Simulation summary

The (010) surface of Si2N2O (Cmc21) (11.0 Å film) was studied in DFT (PBE) (remark: doubtful: it includes the strain energy of another functional's geometry), where its surface energy equals 2.0 J/m2.
SiGeC4N8 (P-43m) was studied in DFT (PBE), where its highest zone-centre vibration of the computed cell equals 2435 cm⁻¹.
Sn_Bi in rhombohedral Al3BiO6 (R3) (substituted fraction x = 1/4) was studied in PBEsol+D3, where its calculated widest gap near the Fermi level equals 1.411 eV and its calculated gap between filled and empty levels equals 0.221 eV.
orthorhombic ordered W0.5Mo0.5Te2 (Pmn21) was studied in PBE+D3(BJ), where its energy of formation equals -0.2 eV/atom.
cubic ZnTe (F-43m) was studied in PBE+D3(BJ), where its volume equals 28 Å³/atom. As measured, it has a volume of 28.22 Å³/atom (diffraction).
Within DFT (PBE), a (111)-oriented film of Rb2S (approx. thickness 9 Å, K instead of the outermost Rb) is found to have a mean distance to the nearest neighbour of 3.354 Å, a height between the outermost atoms of 6.431 Å and a distance from a replaced site to the nearest atom of the rest of the film of 3.335 Å.
The (0001) surface plane of β-Si3N4 (d_slab = 7.3 Å) was studied in DFT (PBE), where its electron affinity equals 3.9 eV. Experiment gives Si3N4 (amorphous) an electron affinity of 2 eV.
The (010) surface plane of monoclinic ordered MgS0.6Se0.4 (Cm) (d_slab = 6.1 Å) was studied in HSE06 hybrid DFT, where its calculated band gap equals 3.8 eV.
Neutral Vac_O (2-fold site) in tetragonal Nb2PbBaO6 (P4/mmm) (cell size N_atoms = 40) was studied in DFT (PBEsol), where its mean outward shift of the defect site's first shell of neighbours equals -0.084 Å and its largest shift of a host atom equals 0.286 Å.
Within PET-OMat-S (machine-learned potential), the (11-20) surface plane of trigonal ZnCdMgTe3 (P3m1) (d_slab = 6.8 Å) is found to have a surface energy of 0.2 J/m2.
The (100) surface plane of tetragonal WGe2 (I4/mmm) (d_slab = 8.4 Å) was studied in DFT (PBE), where its work function equals 4.7 eV.
Within r²SCAN+D4, a neutral O interstitial in NaMgF3 (Pnma) (40-atom cell, from the pure elements) is found to have a defect formation energy of 3.3 eV.
Ge_B in orthorhombic Al3BSb2As2 (Pmm2) (substituted fraction x = 1/4) was studied in DFT-LDA, where its calculated gap between filled and empty levels equals 0.000 eV.
The (010) surface of TiVSi4 (Amm2) (3.5 Å film) was studied in DFT (PBE), where its surface energy equals 2.0 J/m2.
A two-dimensional crystal of monoclinic ordered SnS0.5Se1.5 (Pm) (1 monolayer) was studied in PET-MAD-S 1.6+D3(BJ) (machine-learned potential), where its cleavage energy equals 0.3 J/m2.
A (11-20) film of ScInN2 (about 7 Å thick, with Y for the outermost Sc) was studied in r2SCAN meta-GGA, where its ionization energy equals 4.2 eV.